First-principles data

Mn incorporated on the Fe sublattice (Mn$_{Fe}$) in Ir$_3$Fe [No. 221] (1 in every 8 substituted) was studied in r2SCAN, where its lattice constant a equals 3.812 Å, its mean distance from the doped site to its 12 nearest neighbours equals 2.701 Å and its change in volume per atom equals 0.053 %.
In substituting for Sn in CdSnPSb [I212121] (1 in 8) was studied in r2SCAN, where its lattice constant a equals 6.136 Å, its lattice constant b equals 6.245 Å, its lattice constant c equals 12.47 Å, its mean distance from the doped site to its 4 nearest neighbours equals 2.698 Å and its change in volume per atom equals -0.226 %.
BaW2O6 [C2/m] was studied in r2SCAN, where its lattice constant a equals 5.107 Å, its lattice constant b equals 8.901 Å, its lattice constant c equals 6.049 Å, its density equals 7.287 g/cm³, its mean distance to the nearest neighbour equals 1.996 Å and its β of the conventional cell equals 95.05 °.
Within r2SCAN, Br incorporated on the O sublattice (Br$_{O}$) in Be$_2$FrBO$_3$F$_2$ [No. 155] (1 in every 12 substituted) is found to have a lattice constant a of 4.588 Å, a lattice constant c of 23.18 Å, a mean distance from the doped site to its nearest neighbour of 1.938 Å and a change in volume per atom of 10.73 %.
Al incorporated on the Ga sublattice (Al$_{Ga}$) (site 1 of 3) in Ga$_4$PtIr$_3$Sr$_2$ [No. 115] (1 in every 16 substituted) was studied in r2SCAN, where its lattice constant a equals 4.292 Å, its lattice constant c equals 10.36 Å, its mean distance from the doped site to its 4 nearest neighbours equals 2.515 Å and its change in volume per atom equals -0.049 %.
Within r2SCAN, YbZnSn [P63mc] is found to have a lattice constant a of 4.625 Å, a lattice constant c of 7.371 Å, a density of 8.688 g/cm³, a mean distance to the nearest neighbour of 2.834 Å and a shortest distance between two atoms of 2.747 Å. When YbZnSn (P63mc) is measured, a = 4.647, c = 7.477 Å (X-ray diffraction).
Within PBEsol, W incorporated on the Re sublattice (W$_{Re}$) in Re$_2$K$_4$OCl$_{10}$ [No. 69] (1 in every 4 substituted) (remark: not the ground state) is found to have a lattice constant a of 10.01 Å, a lattice constant b of 9.856 Å, a lattice constant c of 17.57 Å, a mean distance from the doped site to its nearest neighbour of 1.809 Å and a change in volume per atom of 0.432 %.
Within r2SCAN, Ag incorporated on the Mg sublattice (Ag$_{Mg}$) in ZnMgSiO$_4$ [No. 26] (1 in every 4 substituted) is found to have a lattice constant a of 2.792 Å, a lattice constant b of 5.004 Å, a lattice constant c of 9.248 Å, a mean distance from the doped site to its 6 nearest neighbours of 2.252 Å and a change in volume per atom of 2.395 %.